Calculated properties

Compound, Space group, System, Functional, Remark, Result, experimental value
VGa₃, "Pm3̄n, No. 223", -, DFT (PBEsol), not the ground state, largest atomic spin magnetic moment 1.829 Bohr magnetons, -
ZrSi₅C₆, "P3m1, No. 156", -, DFT (PBEsol), doubtful, hole effective mass (harmonic mean over directions) 0.864 m0, -
ordered Hg₀.₅Zn₀.₅F₂, "Cmmm, No. 65", -, DFT (LDA), -, electron effective mass 0.39 m0, -
In₃TeSeS, "Cm, No. 8", at 3 GPa, PBE+D3(BJ), -, theoretical Eg 0.27 eV, -
ordered In₀.₇₅Ga₀.₂₅P₀.₇₅Sb₀.₂₅, "Pmm2, No. 25", -, PET-MAD-S 1.6 (machine-learned potential), -, GH 31.14 GPa; Hill Young's modulus EH 79.61 GPa, -
GaB5N4P2, Cm, -, PBE+D3(BJ), -, volume 12.4 Å^3/atom, -
lonsdaleite (C), "P6₃/mmc, No. 194", -, DFT (PBEsol), -, c33 1337 GPa; c44 462.5 GPa, -
K4ZnAsP, R3m, +3% uniaxial strain along [11-20], DFT (r2SCAN), -, electron effective mass 0.28 m0, -
Ca₃BiPAs₂, "P6̄m2, No. 187", -, DFT (PBEsol), -, theoretical Eg 0.00 eV, -
ordered YAl₀.₅In₀.₅N₂, "I4̄m2, No. 119", -, PET-MAD-S 1.6 (machine-learned potential), -, volume 12.8 Å^3/atom, -
AuCu₂Sn, "Ama2, No. 40", -, DFT (PBEsol), -, theoretical Eg 0.00 eV, -
Fe2P-type Pd₂Si, -, at 7.5 GPa, rev-vdW-DF2, -, volume 13.8 Å^3/atom, Pd2Si (P-62m) at ambient pressure: volume 13.94 Å³/atom (diffraction)
RuW₂NbO₈, "Cmmm, No. 65", at 3 GPa, DFT (PBEsol), doubtful, "near-Fermi-level density of states (DOS, window half-width ≈ 0.4 eV) 0.310 states/eV per atom", -
Zr₃Mo₂VN₆, "P3m1, No. 156", -, SevenNet-l3i5 (machine-learned potential), -, lowest ω_opt(Γ) (< 0 if imaginary) 49.31 cm^-1, -
rock-salt BaS, Fm-3m, "+1.5% biaxial strain in the (001) plane, other dimensions held", SevenNet-l3i5 (machine-learned potential), -, energy difference ΔE with respect to the unstrained lattice 4.407 meV atom⁻¹; average in-plane stress (tensile positive) 1.328 GPa, -
ordered Sn₀.₅Ge₀.₅STe, "Pm, No. 6", at 1.5 GPa, PBE+D3(BJ), -, "near-Fermi-level density of states (DOS, window half-width ≈ 0.2 eV) 0.418 states/eV per atom", -
Gd₈CoAl₃, "P6₃mc, No. 186", -, PBE+U, -, volume 26.8 Å^3/atom, -
PbCdS₂, "R3̄m, No. 166", -, DFT (PBEsol), -, lowest ω_opt(Γ) (< 0 if imaginary) 66.88 cm^-1, -
HfRuBi, "P6̄2m, No. 189", at 2 GPa, PET-OMAD-S (machine-learned potential), -, volume 19.2 Å^3/atom, -
CsCl-type CoSi, Pm-3m, -, DFT (PBEsol), without LO-TO splitting, highest optical phonon frequency at Γ 283 cm^-1, "CoSi (P213): highest zone-centre phonon 420 cm⁻¹ (single crystal, infrared reflectivity)"
SnPt₂Se₆, "P3̄m1, No. 164", +1% biaxial strain in the (0001) plane, rev-vdW-DF2, -, "near-Fermi-level density of states (DOS, window half-width ≈ 0.2 eV) 0.184 states/eV per atom; energy difference ΔE with respect to the unstrained lattice 2.005 meV atom⁻¹; average in-plane stress (tensile positive) 1.344 GPa", -
NiPS3, C2/m, -, optB88-vdW, -, largest atomic spin magnetic moment 1.056 Bohr magnetons, "ordered moment 1.05 μB (monoclinic layered honeycomb, for Ni, quoted from earlier experiment)"
ordered VS₁.₅Se₀.₅, -, "freestanding sheet, +2% biaxial strain in its plane", DFT (r2SCAN), -, total magnetic moment per atom 0.33 Bohr magnetons per atom, -
TaTiSe4, P-3m1, -, PBE+D3(BJ), -, "near-Fermi-level density of states (DOS, window half-width ≈ 0.4 eV) 0.563 states/eV per atom", -